First-principles data

PET-MAD-S 1.6 (machine-learned potential) predicts that TaNbAsP (Pc) has a shear modulus (Hill average) of 98.31 GPa, a Young's modulus (Hill average) of 246.1 GPa, a Poisson's ratio (Hill average) of 0.252, a longitudinal speed of sound in a polycrystal of 5.596 km/s, a transverse speed of sound in a polycrystal of 3.224 km/s and an elastic Debye temperature of 417.2 K. DFT-PBEsol predicts that Ge has a shear modulus (Hill average) of 47.59 GPa, a Young's modulus (Hill average) of 115.9 GPa, an elastic constant C11 of 115.6 GPa, an elastic constant C12 of 45.04 GPa, an elastic constant C44 of 58.16 GPa and a Poisson's ratio (Hill average) of 0.218. Measurements on it find a shear modulus of 54.5 GPa (isotropic aggregate from single-crystal elastic data), a Young's modulus of 130 GPa, a C11 of 128.4 GPa (single crystal, 298 K, adiabatic), a C12 of 49.4 GPa (298 K), a C44 of 67.3 GPa (diamond structure, elastic wave velocity) and a Poisson's ratio of 0.207 (isotropic average of measured elastic constants).